First-principles data

formula	space group	system	lab value	functional	result
ReSeS	F4̄3m, no. 216	start: r²SCAN	ReSeS (alloy, P-1): optical gap = 1.39 eV (exciton peak in optical absorption)	GW (G0W0@r2SCAN)	computed Eg 1.10 eV
HgTlF	P4mm, no. 99	-	-	DFT-HSE06	computed Eg 0.61 eV
AgHCO3	P-1	-	-	r2SCAN+D4	formation energy -1.06 eV/atom
Li3Cu2Be	C2/m	-	-	DFT-r2SCAN	volume 13.3 Å^3/atom
In₃Zn₂Li₂P₅	I4̄m2, no. 119	-	-	r2SCAN+rVV10	formation energy -0.46 eV/atom
GaZn₃Li₂	P6₃/mmc, no. 194	-	-	DFT-r2SCAN	width of the photon-energy range with indefinite permittivity 0.00 eV; C* value in CIELAB colour space 4; perceptual lightness L* 88; colour coordinate a* -4; CIELAB b* 2; minimum plasma frequency over polarization directions 5.10 eV
Sn₂CaBr₆	P3̄1m, no. 162	-	-	DD-r2SCANH with spin-orbit coupling	DD-r2SCANH minimum direct gap minus fundamental gap 0.00 eV
SiO₂H₂F₂	P2₁/c, no. 14	-	-	DFT-r2SCAN	formation energy -2.29 eV/atom